| crystal | space group | functional | result | lab value |
|---|---|---|---|---|
| ordered Y<sub>2</sub>Si<sub>0.5</sub>Ge<sub>0.5</sub>Te | Cmmm, orthorhombic | PBEsol | density of states within about 0.2 eV of the Fermi level 0.252 states/eV per atom | - |
| AlB2-type TiB2 | P6/mmm | HSE06 | density of states within about 0.2 eV of the Fermi level 0.109 states/eV per atom; shear modulus (Hill average) 284.6 GPa; Young's modulus (Hill average) 634.0 GPa; elastic constant C11 716.1 GPa; elastic constant C12 67.52 GPa; elastic constant C13 102.9 GPa | shear modulus 237 GPa (ceramic), Young's modulus 565 GPa (polycrystal, 293 K, evaluated trend of published measurements), C11 690 GPa (hexagonal, single crystal, 298 K), C12 48 GPa (single crystal, dynamic resonance), C13 101 GPa (hexagonal) |